DFT results

Ga2Pd3Co5Ge2 (Pmm2, orthorhombic), at p = 4.5 GPa by DFT (PBE) => net magnetic moment 0.28 μB per atom
CoPt3GeSi3 (Pm, monoclinic), at p = 16 GPa by DFT (PBE) => calculated band gap 0.00 eV
PdCo3Si4 (R3, rhombohedral), at p = 4 GPa by r2SCAN meta-GGA => density of states within about 0.2 eV of the Fermi level 0.402 states/eV per atom
Ge2Sb2Te5 (Cm, monoclinic) by DFT (PBEsol) => formation energy -0.06 eV per atom [measured: Ge2Sb2Te5 (layered tetradymite-like, P-3m1): formation enthalpy = -96.16 kJ/mol (298 K, silver-saturated, extrapolated from 455-505 K, EMF of galvanic cells)]
Ru5Hf2N7 (C2/m, monoclinic) by PET-OMAD-S (machine-learned potential) => bulk modulus 274 GPa
AuScSi (P-6m2, hexagonal), (0001) in-plane biaxial strain of -1.5% by r2SCAN meta-GGA => strain normal to the (0001) plane 1.199 %
TaAlCl8 (P2, monoclinic) by PBE+D3(BJ) (remark: doubtful) => hole mass (harmonic mean over directions) 4.871 m_e
TiWO4 (Cmmm, orthorhombic) by MS2 => density of states at the Fermi level 0.562 states/eV per atom
Si3Sn (P-4m2), -1.6% biaxial strain in the (001) plane by DFT-LDA (remark: without LO-TO splitting) => highest zone-center phonon frequency 472 cm⁻¹
CuSc2S3Se (P-6m2, hexagonal), -0.75% uniaxial strain parallel to [11-20] by PBE+D3(BJ) => mean transverse strain 0.256 %
Ag2Sc (I4/mmm, tetragonal) by DFT (PBEsol) => density of states within about 0.2 eV of the Fermi level 0.394 states/eV per atom, mean Fermi velocity 5.187 10⁵ m/s, melting point 1461 K [measured: melting point = 1428 K]
simple cubic As by DFT (PBE) => bulk modulus 78 GPa [measured: As (R-3m): bulk modulus = 63.1 GPa (298 K)]
ordered Cd0.5Hg0.5S (P-4m2, tetragonal), applied [110]–[001] shear of +6.75% by PBE+D3(BJ) (remark: without LO-TO splitting) => highest zone-center phonon frequency 276 cm⁻¹
ZrPbO2Se (P4/mmm, tetragonal) by DFT (PBE) => volume 19.3 Å³ per atom
RuFeCr2N (P4/mmm, tetragonal), at p = 1.5 GPa by DFT (PBEsol) => calculated band gap 0.00 eV
Sb2Se2Te, two-dimensional crystal, +3% equibiaxial in-plane strain by PET-OMAD-S (machine-learned potential) => energy relative to the unstrained cell 9.979 meV/atom, mean in-plane stress, positive in tension 1.740 N/m
γ-HAlO2 (Cmc21, orthorhombic), (010) in-plane biaxial strain of +0.8% by PBE+D3(BJ) => lattice constant a 2.898 Å, lattice constant b 11.85 Å, lattice constant c 3.750 Å, density 3.093 g/cm³, mean distance to the nearest neighbour 1.457 Å, shortest distance from O to its first shell of neighbours 1.013 Å [measured: HAlO2 (Cmc21): a = 2.876, b = 12.24, c = 3.709 Å (diffraction, on the paper's own axes); unstrained HAlO2 (phase not stated): density = 3.01 g/cm³]
TiSi2C3 (P3m1, trigonal), (0001) in-plane biaxial strain of -2.25% by DFT-LDA => mean electron effective mass 1.17 electron masses
AlB2As3 (P3m1) by r2SCAN meta-GGA => lattice constant a 3.580 Å, lattice constant c 8.992 Å, density 4.547 g/cm³, mean distance to the nearest neighbour 2.132 Å
Pr2MnRhO6 (P21/c) by PBE+U => volume 12.6 Å³ per atom
rock-salt YSe (Fm-3m), -2.4% biaxial strain in the (001) plane by DFT-LDA => lowest optical phonon at the zone centre (negative if imaginary) 211.6 cm⁻¹
SnGeSi8C10 (R3m) by DFT (PBEsol) => shear modulus (Hill average) 163.2 GPa, Young's modulus (Hill average) 387.4 GPa, elastic constant C11 444.8 GPa, elastic constant C12 107.8 GPa, elastic constant C13 60.92 GPa
NaGe2 (P-3m1, trigonal) by PET-OMAD-S (machine-learned potential) => bulk modulus 32 GPa
NbTiCN (P4/mmm, tetragonal) by MACE-MPA-0 (machine-learned potential) => formation energy -1.04 eV per atom
ordered Sn0.5Si0.25Ge0.25O2 (Pmmm, orthorhombic), +1% uniaxial strain parallel to [100] by HSE06@PBE => calculated band gap 2.91 eV
Ni3Fe2Mn (C2/m, monoclinic), -3% uniaxial strain parallel to [100] by DFT-LDA => net magnetic moment 1.41 μB per atom
TaSc2KO6 (P4mm, tetragonal) by DFT (PBE) => formation energy -2.86 eV per atom
Al3B5N8 (Pmm2, orthorhombic) by rev-vdW-DF2 => lattice constant a 5.447 Å, lattice constant b 6.535 Å, lattice constant c 4.824 Å, density 2.389 g/cm³, mean distance to the nearest neighbour 1.515 Å, shortest distance from B to its first shell of neighbours 1.391 Å
La2Ag3Pd3Al4 (Amm2) by vdW-DF-C09 => volume 19.0 Å³ per atom
TaLi7O6 (R3, rhombohedral), -1.5% uniaxial strain parallel to [1-100] by DFT (PBE) => hole mass (harmonic mean over directions) 1.162 m_e
ordered Sn0.125Si0.875C (R3m, rhombohedral) by rSCAN => mean electron effective mass 0.45 electron masses
ordered Hf0.5Zr0.5O2 (Cmmm, orthorhombic) by DFT (PBEsol) => static dielectric constant 30.3 [measured: Hf0.5Zr0.5O2 (alloy, mixed orthorhombic/tetragonal): static permittivity = 36 (298 K, 10 nm ALD film, oxygen-rich (10 s ozone dose), 1 kHz, zero bias, small-signal capacitance)]